First-principles data

We ran r2SCAN on Ba₄ScSbTa₂O₁₂ (P4/mmm) (remark: doubtful: it includes the strain energy of another functional's geometry) and found that its energy of formation is -3.03 eV per atom.

We ran PW91 on TiCrH (Amm2) (remark: doubtful: it includes the strain energy of another functional's geometry) and found that its energy of formation is -0.09 eV per atom.

When α-SnO (P4/nmm) is calculated with r2SCAN+rVV10, the volume is 17.2 Å³ per atom. Experimentally, it has a volume of 18.13 Å³/atom (296 K, diffraction).

When neutral Ti$_{i}$ in ZrTiH$_2$ (Pmmm) (32-atom cell, from the pure elements) is calculated with MACE-MPA-0 (machine-learned potential), the defect formation energy is 2.13 eV.

We ran rev-vdW-DF2 on a neutral Mo vacancy in 2H-MoS2 (P63/mmc) (24-atom cell, S-rich) and found that its defect formation energy is 3.61 eV.

We ran PBEsol on neutral Mg$_{Zn}$ in Mg$_3$Zn$_2$O$_5$ (R$\bar{3}$m) (40-atom cell) and found that its theoretical widest gap near the Fermi level is 2.521 eV and its theoretical gap between filled and empty levels is 2.521 eV.

When Si$_3$GeN$_4$O$_2$ (P1) is calculated with B3LYP, the theoretical band gap is 6.16 eV.

We ran r2SCANh on Mg$_2$TiGeO$_6$ (R3) and found that its theoretical band gap is 4.52 eV.